orthorhombic CsTbCdSe₃ (Cmcm) was studied in vdW-DF3-opt2, where its energy of formation equals -1.4 eV/atom.
Within DFT-HSE06, tetragonal Pb₄Ga₄GeS₁₂ (P-42₁c) is found to have a calculated least direct gap of 3.33 eV. When Pb4Ga4GeS12 (P-421c) is measured, the band gap is 2.28 eV (optical absorption edge).
cubic perovskite RbCaF₃ was studied in r2SCANh, where its calculated band gap equals 8.5 eV. As measured, it has a band gap of 10.8 eV (perovskite, impurity luminescence excitation spectrum).
alpha-Al2O3 (R-3c) was studied in DFT-PBE, where its volume equals 9 Å³/atom. When it is measured, the volume is 8.50 Å³/atom (diffraction).
rock-salt TiN was studied in BEEF-vdW, where its net moment equals 0.0 μB/atom.
CaI2 (P-3m1) was studied in HSE06+D3, where its volume equals 38 Å³/atom.
Within DFT-HSE06, xenotime TmPO₄ is found to have an energy of formation of -3.2 eV/atom. Experiment gives it a formation enthalpy of -1965 kJ/mol (powder, 298.15 K, oxide-melt solution calorimetry).
rutile SnO2 (P42/mnm) was studied in HSE06+D3, where its bulk modulus equals 222 GPa. Measurements on it find a bulk modulus of 203 GPa (rutile).
orthorhombic Ba₅In₄Te₄S₇ (Imm2) was studied in PBE+D3, where its volume equals 31 Å³/atom. Experimentally, it has a volume of 31.43 Å³/atom (293 K, diffraction).
Within B3LYP, Mg2GeSe4 (Pnma) (on the r2SCAN structure) is found to have a calculated band gap of 2.8 eV. Experimentally, it has a band gap of 2.02 eV (orthorhombic, single crystal).
Within DFT-HSE06, monoclinic KBaB₅O₉ (P2₁/c) (on the r2SCAN structure) is found to have a calculated band gap of 6.8 eV.
Within DFT-HSE06, monoclinic WO3 (P21/c) (on the r2SCAN structure) is found to have a calculated band gap of 2.9 eV. Experimentally, WO3 (P21/c) has a band gap of 2.6 eV.
calcite-type VBO₃ was studied in r2SCAN+U, where its energy of formation equals -2.6 eV/atom.
Within r2SCAN+D3, monoclinic MnPS₃ (C2/m) (remark: D3 may have made this false) is found to have a spin moment of Mn of 4.33 μB. Experimentally, it has an ordered moment of 4.43 μB (monoclinic layered, antiferromagnetic, for Mn, neutron powder diffraction).
Within DFT-r2SCAN, Hf3Si2 (P4/mbm) is found to have a cohesive energy of 6.57 eV per atom.
orthorhombic Ba₃Ho₂P₄S₁₆ (Pbcn) was studied in SCAN, where its energy of formation equals -1.4 eV/atom.
Within DFT-PBE, CeAl2 (Fd-3m) is found to have a bulk modulus of 72 GPa. As measured, it has a bulk modulus of 63 GPa (C15 Laves, powder, 298 K, methanol-ethanol medium, high-pressure XRD).
Within BLYP, monoclinic BaTi₅O₁₁ (P2₁/c) is found to have a lattice constant a of 7.709 Å, a lattice constant b of 14.385 Å, a lattice constant c of 10.154 Å and a cell angle β of 130.34 degrees.
cubic Cr (Im-3m) was studied in OFR2 (remark: in its own antiferromagnetic order), where its net moment equals 0.0 μB/atom.
Within PET-OMat (a learned potential that was trained on PBE), at its own relaxed structure and not DFT's, cubic Pd₂MnSn (Fm-3m) is found to have a volume of 17 Å³/atom. Experimentally, it has a volume of 16.25 Å³/atom (diffraction).
CsCdAuS2 (Cmme) was studied in AM05, where its lattice constant a equals 6.691 Å, its lattice constant b equals 14.022 Å and its lattice constant c equals 6.121 Å. Experiment gives it a = 6.583, b = 14.055, c = 6.037 Å (diffraction, on the paper's own axes).
Within CAM-B3LYP, orthorhombic InI (Cmcm) (on the r2SCAN+rVV10 structure) is found to have a calculated band gap of 3.9 eV.
Within HSE06+D3, rhombohedral B₄C (remark: of the electrons alone, at long wavelengths) is found to have a refractive index of 2.69 and a birefringence of 0.248. In experiments on it, the refractive index is 3.19 (at 18500 nm).
C54 TiSi2 (Fddd) was studied in DFT-r2SCAN, where its lattice constant a equals 4.785 Å, its lattice constant b equals 8.232 Å and its lattice constant c equals 8.529 Å. In experiments on TiSi2 (Fddd), a = 4.8, b = 8.27, c = 8.55 Å (quoted from Rosenkranz and Frommeyer, on the paper's own axes).
Within DFT-r2SCAN, cubic VO is found to have a spin moment of V of 2.05 μB.
Within r2SCANh, orthorhombic perovskite SrZrO₃ (Pnma) is found to have an energy of formation of -3.6 eV/atom. Measurements on SrZrO3 (Pnma) find a formation enthalpy of -1767.3 kJ/mol (298 K).
CrSb2 (Pnnm) was studied in LAK, where its lattice constant a equals 6.238 Å, its lattice constant b equals 7.143 Å and its lattice constant c equals 3.383 Å. Experiment gives it a = 6.034, b = 6.866, c = 3.266 Å (polycrystal, X-ray diffraction, on the paper's own axes).
Within HSEsol, Reuss's bound, as under hydrostatic pressure, tellurantimony (Sb₂Te₃) is found to have a bulk modulus of 28 GPa. Experiment gives it a bulk modulus of 36.1 GPa (alpha, rhombohedral, powder, equation of state from earlier experiments).
fluorite-type HgF₂ was studied in optB88-vdW, where its volume equals 15 Å³/atom. In experiments on HgF2 (Fm-3m), the volume is 14.17 Å³/atom (diffraction).
cubic BAs (F-43m) was studied in optB86b-vdW, where its bulk modulus equals 134 GPa. Experimentally, it has a bulk modulus of 142 GPa (cubic, single crystal).
monoclinic Ca₅(BO₃)₃F (Cm) was studied in BEEF-vdW, where its energy of formation equals -3.1 eV/atom.
trigonal Rb₃Sb₂Br₉ (P-3m1) was studied in DFT-PBEsol, where its calculated band gap equals 1.7 eV. In experiments on Rb3Sb2Br9 (P-3m1), the optical gap is 2.48 eV.